| Formula | Space group | System | lab value | Theory | Mean atomic volume [Å³/atom] |
|---|---|---|---|---|---|
| TlIn3SbBi3 | Amm2 | -1.5% biaxial strain in the (001) plane | - | MACE-MPA-0 (machine-learned potential) | 30.7 |
| tetragonal Ni2Pd3CoSi3 | I-4m2 | - | - | DFT (PBEsol) | 14.0 |
| γ-HMnO2 | - | - | volume = 8.45 Å³/atom (diffraction) | DFT (PBEsol) | 8.1 |
| orthorhombic NiMnF4 | Cmmm | - | - | MACE-MPA-0 (machine-learned potential) | 12.8 |
| monoclinic ordered W0.75Mo0.25Si2 | C2/m | -0.75% uniaxial strain along [100] | - | DFT (PBEsol) | 13.3 |
| Pb2TeSe | P4/mmm | - | - | rev-vdW-DF2 | 32.1 |
| rhombohedral TlAgSe2 | R-3m | - | TlAgSe2 (P-31m): volume = 28.01 Å³/atom (diffraction) | PET-OMat-S (machine-learned potential) | 24.1 |
| HgTe | F-43m | -1.6% uniaxial strain along [110] | unstrained HgTe (F-43m): volume = 33.70 Å³/atom (diffraction) | DFT (PBE) | 36.7 |
| hexagonal Ti4TaN5 | P-6m2 | - | - | PET-OMat-S (machine-learned potential) | 10.1 |
| cubic In2V3NbB | Fd-3m | - | - | DFT (PBE) | 15.8 |
| cubic SnKH3 | Pm-3m | - | - | PET-OMat-S (machine-learned potential) | 16.7 |
| Hf2Nb2Mo2C5 | Cm | +0.8% biaxial strain in the (001) plane | - | PET-MAD-S 1.6 (machine-learned potential) | 12.4 |
| monoclinic Sn2Co3PtSi2 | Pm | - | - | r2SCAN meta-GGA | 15.0 |
| cubic Al3RuGd | Pm-3m | - | - | PBE+U | 18.1 |
| Al8P2As3Sb3 | P3m1 | -2.4% uniaxial strain along [0001] | - | PET-MAD-S 1.6 (machine-learned potential) | 24.3 |
| LiAlO2 | P41212 | -1.6% biaxial strain in the (001) plane | unstrained LiAlO2 (P41212): volume = 10.52 Å³/atom (diffraction) | DFT (PBEsol) | 10.3 |